Computed values

r²SCAN run on BaF6Zr [Fm-3m] finished: calculated band gap = 7.82 eV
HSE06 run on Cu2NaNbS4 [Ama2] finished: calculated band gap = 2.61 eV
HSE06 run on ClRhTe [P-3m1] finished: calculated band gap = 1.37 eV; vs lab value: ClRhTe (Cm): band gap 0.7 eV (295 K, transmission EELS onset)
HSE06 run on F6LuRb2Tl [P21] finished: calculated band gap = 5.71 eV
PBE run on kagome Fe3Sn2 [R-3m] finished: calculated band gap = 0.00 eV
r²SCAN run on AlCu3ScTi [R3m] finished: calculated band gap = 0.00 eV
DD-r2SCANH with spin-orbit coupling run on Li5O6Tc [C2/m] finished: calculated band gap = 3.08 eV
HSE06+D3 run on AuCuS [Cmme] finished: calculated band gap = 0.62 eV
HSE06 run on LiLuSeTe [R3m] finished: calculated band gap = 1.83 eV
HSE06 run on CoIO6Pb [P312] finished: calculated band gap = 3.23 eV
r²SCAN run on IrSiTi [P-62m] finished: calculated band gap = 0.00 eV
HSE06 run on Th2N2S [P-3m1] finished: calculated band gap = 2.42 eV